{"formula": "yellow indium(I) chloride", "xc": "DFT-r2SCAN", "formation energy [eV per atom]": -0.98, "experiment": "formation enthalpy = -44.5 kcal/mol (298 K)"}
{"formula": "B1 barium sulfide", "xc": "PBE+D3", "volume [Å³ per atom]": 32.2, "experiment": "volume = 32.58 Å³/atom (diffraction)"}
{"formula": "cubic praseodymium arsenide (PrAs)", "sg": "#225", "xc": "optB88-vdW", "volume [Å³ per atom]": 28.1, "experiment": "volume = 26.96 Å³/atom (diffraction)"}
{"formula": "3R-zirconium dichloride", "xc": "r2SCAN0", "theoretical least direct gap [eV]": 2.87}
{"formula": "8H hexagonal perovskite LiBa4Ta3O12", "xc": "r2SCAN+rVV10", "cohesive energy [eV per atom]": 6.80}
{"formula": "monoclinic CaFeSi2O6", "sg": "#15", "xc": "r2SCAN0", "theoretical band gap [eV]": 4.61}
{"formula": "orthorhombic BiMn2O5", "sg": "#55", "xc": "r2SCAN+rVV10", "theoretical least direct gap [eV]": 1.59, "experiment": "band gap = 1.2 eV (approximate value)"}
{"formula": "cubic GaV4Se8", "xc": "rev-vdW-DF2", "spin moment of V [μB]": 1.16}
{"formula": "monoclinic sodium trititanate (Na2Ti3O7)", "sg": "#11", "xc": "PBE0", "theoretical least direct gap [eV]": 5.67, "experiment": "optical gap = 3.7 eV (pristine, undoped, UV-vis diffuse reflectance)"}
{"formula": "orthorhombic CaAl2Si2O7(OH)2·H2O", "sg": "#63", "xc": "optB88-vdW", "volume [Å³ per atom]": 9.0, "experiment": "volume = 8.90 Å³/atom (diffraction)"}
{"formula": "orthorhombic LuFeO3", "xc": "PBE0", "formation energy [eV per atom]": -2.73}
{"formula": "Fe4O5", "sg": "Cmcm", "xc": "PET-OMat, Reuss's bound at 300 K, on a structure that the potential relaxed and DFT didn't", "bulk modulus [GPa]": 153, "experiment": "bulk modulus = 190 GPa (single-crystal and powder X-ray diffraction in neon)"}
{"formula": "orthorhombic cesium tetrachlorocuprate (Cs2CuCl4)", "sg": "#62", "xc": "r2SCANh", "formation energy [eV per atom]": -1.69}
{"formula": "paramelaconite (Cu4O3)", "xc": "SCAN", "volume [Å³ per atom]": 11.8, "experiment": "volume = 12.09 Å³/atom (diffraction)"}
{"formula": "hcp hafnium", "xc": "revPBE+D3", "volume [Å³ per atom]": 21.8, "experiment": "volume = 22.35 Å³/atom (diffraction)"}
{"formula": "CoB", "sg": "Pnma", "xc": "revPBE+D3", "spin moment of Co [μB]": 0.00}
{"formula": "Mn7SiO12", "sg": "I41/acd", "xc": "optB86b-vdW", "volume [Å³ per atom]": 10.4, "experiment": "volume = 10.38 Å³/atom (diffraction)"}
{"formula": "CrF2", "sg": "P21/c", "xc": "B3LYP", "volume [Å³ per atom]": 13.7, "experiment": "volume = 12.96 Å³/atom (diffraction)"}
{"formula": "orthorhombic indium(I) bromide (InBr)", "sg": "#63", "case": "at the r2SCAN+rVV10 geometry", "xc": "r2SCAN+rVV10 with independent particles and HSE06's gap, where absorption reaches 1 per μm", "remark": "by direct transitions alone, 0.50 eV above the indirect gap", "theoretical optical gap [eV]": 1.71, "experiment": "band gap = 2.13 eV (single crystal, 2 K, wavelength-modulated absorption)"}
{"formula": "CsBi4Te6", "sg": "C2/m", "xc": "rVV10", "volume [Å³ per atom]": 38.7, "experiment": "volume = 36.49 Å³/atom (293 K, diffraction)"}
{"formula": "chalcopyrite CdGeAs2", "sg": "I-42d", "xc": "vdW-DF2", "theoretical band gap [eV]": 0.00, "experiment": "band gap = 0.53 eV"}
{"formula": "PrLuSe3", "sg": "Cmcm", "case": "on the r2SCAN+rVV10 structure", "xc": "PBE0", "remark": "4f levels left out", "theoretical least direct gap [eV]": 2.23}
{"formula": "trirutile zinc antimonate", "xc": "DFT-r2SCAN", "formation energy [eV per atom]": -1.61}
{"formula": "orthorhombic lithium thiogallate", "xc": "r2SCANh", "theoretical band gap [eV]": 4.33, "experiment": "band gap = 3.93 eV (300 K, optical absorption)"}
{"formula": "cubic europium(II,III) sulfide (Eu3S4)", "sg": "#220", "xc": "PBE+D3", "magnetic moment [μB per atom]": 2.71}
{"formula": "orthorhombic ZrSnS3", "sg": "#62", "xc": "B3LYP", "remark": "it relaxed far from the starting structure", "theoretical least direct gap [eV]": 2.45, "experiment": "band gap = 1.16 eV (powder, optical measurement)"}
{"formula": "SmRh2", "sg": "Fd-3m", "xc": "DFT-HSE06", "remark": "4f moments left out", "magnetic moment [μB per atom]": 0.00, "experiment": "saturation moment per atom = 0.177 μB (cubic Laves)"}
{"formula": "orthorhombic Ba3P3O10Cl", "sg": "#29", "xc": "DFT-r2SCAN", "theoretical least direct gap [eV]": 5.95}
{"formula": "ilmenite iron(II) titanate", "sg": "#148", "xc": "HSE06+D3", "remark": "D3 may have made this false", "theoretical band gap [eV]": 2.26}
{"formula": "CoCO3", "sg": "R-3c", "xc": "HSEsol", "isotropic shear modulus [GPa]": 66.1, "isotropic Young's modulus [GPa]": 172, "isotropic Poisson's ratio": 0.299, "elastic constant C11 [GPa]": 286, "elastic constant C12 [GPa]": 119, "elastic constant C13 [GPa]": 89.2}
{"formula": "Heusler Ni2VGa", "xc": "vdW-DF2", "lattice constant a [Å]": 5.939, "experiment": "a = 5.806 Å (diffraction)"}
{"formula": "ZnSnSb2", "sg": "I-42d", "xc": "r2SCANh", "theoretical band gap [eV]": 0.63, "experiment": "band gap = 0.4 eV (chalcopyrite)"}